compound  space group  system  method  result  experiment
ZnSnSb2  I-42d  temperature: 300  r2SCAN meta-GGA  lattice thermal conductivity κ$_L$ in the c direction at 300 K from the phonon BTE with the r2SCAN functional 12.19 W/m-K  thermal conductivity = 4.1 W/(m K) (polycrystal, 85% dense, 295 K, less the electrons' part, laser flash)
ZrCu$_4$Si$_3$ (zirconium copper silicide)  P4/mmm  -  G0W0@r²SCAN  G0W0 electron lifetime at 2 eV 13.6 fs; electron IMFP at 2 eV (G0W0) 6.1 nm; electron IMFP at 5 eV (G0W0) 1.9 nm; G0W0 quasiparticle lifetime of holes 2 eV below the Fermi level 13.9 fs; hole IMFP at 2 eV (G0W0) 5.9 nm  -